HSE06 hybrid DFT predicts that Ge₃Si₄C₅ (P3m1) has a calculated energy band gap of 0.00 eV.
r2SCAN meta-GGA predicts that BeHg₂Zn₂Se₅ (R3m) has a calculated energy band gap of 0.38 eV.
DFT (PBEsol) predicts that Y₂AlSi (Amm2) has a calculated energy band gap of 0.00 eV.
r2SCAN meta-GGA predicts that Sc₄SbTeSeS (P2/m) has a calculated energy band gap of 0.00 eV.
DFT (PBEsol) gives LaBiSc₂O₆ (Pmn2₁) (on the lattice of LaBiIn2O6) a calculated energy band gap of 3.15 eV.
DFT (PBEsol) gives Co₄Zn (I4/m) (spins parallel) a calculated energy band gap of 0.00 eV.
DFT (PBEsol) gives Bi₂Si₃O₉ (P6₃/m) (at 4 GPa) a calculated energy band gap of 3.42 eV.
HSE06 hybrid DFT gives Sc2PdGa2 (P4/mbm) a calculated energy band gap of 0.00 eV.
HSEsol gives TaNbIr (Fmmm) a calculated energy band gap of 0.00 eV.
DFT-LDA predicts that C₁₃H₁₀N₄O₅ (C2) (at 1.5 GPa) has a calculated energy band gap of 1.69 eV.
rev-vdW-DF2 predicts that SnPt₂SSe₅ (P3m1) (+1% biaxial strain in the (0001) plane) has a calculated energy band gap of 0.00 eV.
LDA (VWN) predicts that MnIrCoGe (F4̄3m) has a calculated energy band gap of 0.00 eV.
HSE06 hybrid DFT predicts that Mn₃Si (Pm3̄n) (at 6 GPa) (remark: doubtful: the cell isn't fully relaxed) has a calculated energy band gap of 0.00 eV. As measured, Mn3Si (Fm-3m) at ambient pressure has a band gap of 0 eV (a metal, no gap).
HSE06 hybrid DFT gives Mg₃CdHf₄Pt₆ (Pm) a calculated energy band gap of 0.00 eV.
optB88-vdW gives a 2D sheet of TaSSe (on the lattice of MoSSe) a calculated energy band gap of 0.00 eV.
PBEsol+DMFT predicts that Nb₃W₅ (Im3̄m) (-3.6% biaxial strain in the (001) plane) has a calculated energy band gap of 0.00 eV.
HSEsol gives Fe3Pd (Pmmn) a calculated energy band gap of 0.00 eV.
HSE06 hybrid DFT predicts that WV₄C₅ (P3m1) has a calculated energy band gap of 0.00 eV.
revPBE0 gives SrCaFeH₆ (F4̄3m) a calculated energy band gap of 4.71 eV.
HSE06 hybrid DFT gives NbPd₂ (Immm) (at 3 GPa) a calculated energy band gap of 0.00 eV.
MS2 gives SbGaO₂Se (P4mm) (-0.75% biaxial strain in the (001) plane) a calculated energy band gap of 0.87 eV.
DFT (PBEsol) predicts that Ag₃GeS₄ (Pmn2₁) (-1% uniaxial strain along [001]) has a calculated energy band gap of 0.00 eV.
r2SCAN meta-GGA predicts that SrPbCl₆ (R3̄) has a calculated energy band gap of 1.85 eV.
HSE06 hybrid DFT predicts that YbPd₅Al₂ (I4/mmm) has a calculated energy band gap of 0.00 eV.